First-principles data

The (010) surface of Si6C3SnGe2 in Cm (10.8 Å film) was studied in PET-OMat-S (machine-learned potential), where its specific surface energy equals 1.2 J m⁻².

A slab cut parallel to the (100) plane of RhGe (approximately 9 Å thick) was studied in DFT (PBE), where its density of states within about 0.2 eV of the Fermi energy equals 0.666 states/eV per atom.

Within vdW-DF-cx, AgCrS2 in R3m is found to have a maximum local spin moment of 2.957 μ_B. In the lab, it shows an ordered moment of 2.66 μB (for Cr, 1.5 K, neutron powder diffraction).

Within PBE0@PBE, the Al4PAs2Sb(11-20) surface in P3m1 (4.1 Å thick layer) is found to have an E_vac − E_CBM of 3.1 eV.

LaYGeI2 in R3m was studied in PET-OMAD-S+D3(BJ) (machine-learned potential), where its elastic stiffness constant C44 equals 16.09 GPa and its Poisson's ratio (Hill) equals 0.292.

Within DFT-LDA, a neutral O vacancy (next to 2 Ta) in K3Ta2NbO9 in P-3m1 (30-atom cell) is found to have a total magnetic moment per cell of 0.005 μ_B and a maximum local spin moment of 0.001 μ_B.

the MgBC(11-20) surface in P-6m2 (4.3 Å thick layer) was studied in PBE+D3(BJ), where its density of states within about 0.2 eV of the Fermi energy equals 0.161 states/eV per atom.

A neutral O self-interstitial (O(i)) in ilmenite NaNbO3 (40-atom supercell) was studied in DFT (PBEsol), where its maximum host-atom displacement Δr_max equals 0.936 Å.

A neutral As self-interstitial (As(i)) in ordered Ga0.75Al0.25As in P1 (32-atom supercell) was studied in PBE+D4 (remark: doubtful: the moment doesn't fit the electron count, so bands are partly filled on this k-mesh), where its total magnetic moment per cell equals 0.893 μ_B and its maximum local spin moment equals 0.343 μ_B.

Within DFT (PBEsol), the (001) surface of CoCu in P2/m (18.2 Å film) is found to have an electron work function of 5.0 eV.

BaCa5 in C2/m was studied in r2SCAN meta-GGA, where its mean atomic volume equals 46 Å³ per atom.

A neutral K vacancy in CsKBrI in Pmm2 (under +1% of biaxial strain in the (100) plane (on the ordered crystal's own axes), 32-atom cell, from the pure elements) was studied in PBEsol+D3(BJ), where its ΔE_f equals 4.6 eV.

Within DFT (PBE), P on the C site (P(C)) in Hf2TiCN2 in P3m1 (1 of 4 replaced) is found to have a density of states within about 0.4 eV of the Fermi energy of 0.292 states/eV per atom.

A neutral interstitial F atom (F(i)) in SiO2 in C2221 (36-atom supercell) was studied in revPBE+D3(BJ), where its total magnetic moment per cell equals 1 μ_B and its maximum local spin moment equals 0.418 μ_B.

Within r²SCAN+D3(BJ), the ordered Ga0.5Al0.5N(11-20) surface in P3m1 (4.8 Å thick layer) (remark: doubtful: it includes the strain energy of another functional's geometry) is found to have a specific surface energy of 2.5 J m⁻².

Within GLLB-SC, Sn2P2IBr in Cm (remark: doubtful) is found to have a harmonic mean of the directional hole effective masses of 0.612 mₑ.